| compound | space group | system | expt. | functional | remark | result |
|---|---|---|---|---|---|---|
| half-Heusler NiSbTm | - | (110) facet, 4.4-Å-thick slab | bulk NiSbTm (F-43m): band gap = 0.26 eV (polycrystal, 97% dense, Arrhenius fit of the intrinsic resistivity above 750 K) | PBEsol | - | calculated band gap 0.00 eV |
| PtSc | - | slab model of the (110) surface, slab thickness of about 14 Å | - | HSE06 | - | calculated band gap 0.00 eV |
| Fe6Ga6Hf | Immm | neutral hafnium-on-iron antisite (site 2 of 2), 26-atom supercell, referenced to the pure elements | - | HSE06 | doubtful: it includes the strain energy of another functional's geometry | formation energy 1.39 eV |
| monazite-type CaSO4 | P21/c | Te substituting for S, 1 in 4 | - | HSE06 | - | calculated widest gap near the Fermi level 5.050 eV; calculated gap between filled and empty levels 5.050 eV |
| GeHfPt | P31m | neutral missing hafnium atom, 27-atom supercell | - | r²SCAN | - | density of states within about 0.4 eV of the Fermi level 0.383 states/eV per atom |
| CoPS | P21/c | (100) surface, 10.7 Å film | - | r²SCAN+rVV10 | - | ionization energy 5.31 eV |
| L12 ZrAl3 | Pm-3m | neutral Zr-on-Al antisite, 32-atom cell, Al-rich | - | LDA | doubtful: it includes the strain energy of another functional's geometry | formation energy 2.22 eV |
| AsP3Sc8Se4 | R-3m | - | - | r²SCAN | - | volume 19.8 Å³ per atom |
| Al2GaIn5N2P6 | Cm | - | - | r²SCAN | - | density 4.503 g/cm³; mean distance to the nearest neighbour 2.292 Å; lattice constant a 25.63 Å; lattice constant b 3.894 Å; lattice constant c 6.765 Å; β of the conventional cell 95.12 ° |
| AlZn7 | P-6m2 | neutral missing zinc atom (site 2 of 3), 48-atom supercell | - | LDA | - | density of states within about 0.4 eV of the Fermi level 0.223 states/eV per atom |
| Mo2NiRu | I4/mmm | (100) facet, 7.6-Å-thick slab | - | HISS | - | calculated band gap 0.00 eV |
| CdP2Si chalcopyrite | - | antimony incorporated on the silicon sublattice, on 1 of 8 sublattice sites | - | r²SCAN-L | - | substitution energy 2.15 eV |
| Sc5Si3 | P63/mcm | zirconium incorporated on the scandium sublattice (8-fold site), on 1 of 30 sublattice sites | - | PBEsol | - | density of states within about 0.4 eV of the Fermi level 0.713 states/eV per atom |
| famatinite Cu3S4Sb | - | - | - | HSE03 | - | density of states within about 0.4 eV of the Fermi level 0.023 states/eV per atom |
| AuRu4Sc5 | P4/mmm | (110) facet, 4.5-Å-thick slab | - | LDA | doubtful: it includes the strain energy of another functional's geometry | surface energy 2.07 J/m² |
| Ca2Pd3Al4Ge | P-4m2 | Y substituting for Ca, 1 in 8 | - | optB88-vdW | - | density of states within about 0.4 eV of the Fermi level 0.461 states/eV per atom |
| AgGe2La2Pd | P-6m2 | (11-20) facet, 4.4-Å-thick slab | - | r²SCAN | - | mean distance to the nearest neighbour 2.671 Å; distance between the film's outermost nuclei 2.700 Å; shortest distance between two atoms 2.533 Å |
| BrCl2Pt | C2/c | - | - | r²SCAN | - | density 5.708 g/cm³; mean distance to the nearest neighbour 2.353 Å; lattice constant a 6.284 Å; lattice constant b 10.84 Å; lattice constant c 12.07 Å; β of the conventional cell 101.9 ° |
| GeK3Se3 | C2/m | gallium incorporated on the germanium sublattice, on 1 of 4 sublattice sites | - | r²SCAN | - | lattice constant a 9.124 Å; lattice constant b 12.88 Å; lattice constant c 8.453 Å; mean distance from the doped site to its 4 nearest neighbours 2.460 Å; change in volume per atom -0.249 % |
| LiO2 | Pbca | (001) facet, 3.7-Å-thick slab | - | r²SCAN | - | mean distance to the nearest neighbour 1.557 Å; distance between the film's outermost nuclei 2.519 Å; shortest distance between two atoms 1.350 Å |
| Mg2Pd | I4/mcm | (101) surface, 10.5 Å film | - | r²SCAN+SOC | doubtful: it includes the strain energy of another functional's geometry | surface energy 1.11 J/m² |
| CoNiTiZn | I-4m2 | copper incorporated on the cobalt sublattice, on 1 of 8 sublattice sites | - | HSE06 | - | substitution energy 0.16 eV |
| Ge3PO4F3 | P1 | S substituting for O (site 3 of 4), 12.5% S | - | HSE06 | - | calculated widest gap near the Fermi level 4.687 eV; calculated gap between filled and empty levels 4.687 eV |
| Be2SeTe | I-42d | phosphorus incorporated on the selenium sublattice, on 1 of 16 sublattice sites | - | r²SCAN+rVV10 | doubtful: it includes the strain energy of another functional's geometry | substitution energy 2.12 eV |